First-principles data

DFT (PBEsol) gives Co3NiSi8 (Pm-3m) a density of states within about 0.4 eV of the Fermi energy of 0.254 states/eV per atom.
DFT (PBEsol) predicts that the (11-20) surface of alpha-LiAlO2 (R-3m) (7.0 Å film) has a surface energy of 2.22 J/m².
DFT (PBEsol) gives Ge₂N₄Si (#122) a ΔE_f of -0.45 eV atom⁻¹.
r2SCAN+rVV10 predicts that Al₆CuNi₂Pt (#156) has a theoretical energy band gap of 0.00 eV.
DFT (PBEsol) gives the (110) surface of HfZrO₄ (hafnium zirconate) (#88) (3.6 Å film) an ionisation energy of 6.14 eV.
PBEsol+D3(BJ) predicts that a two-dimensional crystal of BiSbSeTe₂ has a theoretical widest gap in the density of states around E_F of 0.567 eV and a theoretical energy of the lowest unoccupied state relative to the highest occupied state of 0.567 eV.
r2SCAN meta-GGA predicts that Al substituting for Ga (next to 3 As and 1 Sb) in CuPt-ordered Ga2AsSb (R3m) (1 in 14) has a length of lattice vector a of 4.177 Å, a c-axis lattice parameter of 20.49 Å, an average nearest-neighbor distance at the 4-coordinate dopant site of 2.560 Å and a ΔV/V (per-atom volumes) of -0.122 %.
HSE06 hybrid DFT predicts that InGaAl2Se2S4 (Pm) has a theoretical energy band gap of 1.77 eV.
DFT (PBE) gives the (010) surface of Ta2O5 (Pmmn) (6.5 Å film) a theoretical minimum direct energy gap of 2.907 eV. Experiment gives bulk Ta2O5 (Amm2) a band gap of 4.0 eV (powder, diffuse reflectance).
DFT (PBE) predicts that the (11-20) surface of Al2NP (R3m) (8.7 Å film) has a surface energy of 0.42 J/m².
HSE06@PBE gives the CLi₂Sr₂Te(100) surface (#31) (8.2 Å film) an electron affinity (EA) of 2.13 eV.
PBE+D3 gives the CaC2-type lanthanum carbide(001) surface (6.6 Å film) a density of states within about 0.2 eV of the Fermi energy of 0.327 states/eV per atom.